Computed values

Formula, Space group, Theory, Result, experimental value
orthorhombic perovskite samarium ferrite, -, PBE, a-axis length 5.699 Å; b-axis length 7.724 Å; cell parameter along the c axis 5.389 Å, "a = 5.595, b = 7.707, c = 5.399 Å (powder XRD, on the paper's own axes)"
chalcopyrite zinc tin diphosphide, "I-42d, tetragonal", OFR2, a-axis length 5.626 Å; cell parameter along the c axis 11.289 Å, "a = 5.65, c = 11.3 Å"
ScAg2, "I4/mmm, tetragonal", rVV10, a-axis length 3.577 Å; cell parameter along the c axis 9.008 Å, "a = 3.519, c = 8.992 Å (MoSi2 type)"
Zn3P2S8, "P-4n2, tetragonal", revTPSS, a-axis length 7.868 Å; cell parameter along the c axis 9.021 Å, "a = 7.823, c = 9.053 Å (diffraction)"
LaIr3, R-3m, revPBE, a-axis length 5.434 Å; cell parameter along the c axis 26.793 Å, "a = 5.32, c = 26.34 Å (rhombohedral PuNi3 type, hexagonal setting, diffraction)"
caesium silver bismuth chloride double perovskite, -, optB88-vdW, a-axis length 10.796 Å, a = 10.775 Å (powder X-ray diffraction at room temperature)
Cs2Ag2TiS4, "P42/mcm, tetragonal", vdW-DF-cx, a-axis length 5.958 Å; cell parameter along the c axis 13.547 Å, "a = 6.024, c = 13.566 Å (153 K, X-ray diffraction)"
hcp holmium, "P63/mmc, hexagonal", AM05, a-axis length 3.543 Å; cell parameter along the c axis 5.512 Å, a = 3.578 Å (hcp)
K4Nb2S11, "Pca21, orthorhombic", BEEF-vdW, a-axis length 13.562 Å; b-axis length 7.582 Å; cell parameter along the c axis 18.501 Å, "a = 13.107, b = 7.471, c = 17.966 Å (293 K, diffraction, on the paper's own axes)"
alpha-manganese monoarsenide, -, LDA, a-axis length 3.372 Å; cell parameter along the c axis 5.543 Å, "a = 3.71, c = 5.69 Å (NiAs type)"
HoPt3, "Pm-3m, cubic", SCAN, a-axis length 4.041 Å, a = 4.064 Å (X-ray powder diffraction)
cubic perovskite rubidium calcium trifluoride, -, AM05, a-axis length 4.471 Å, a = 4.45 Å (cubic perovskite)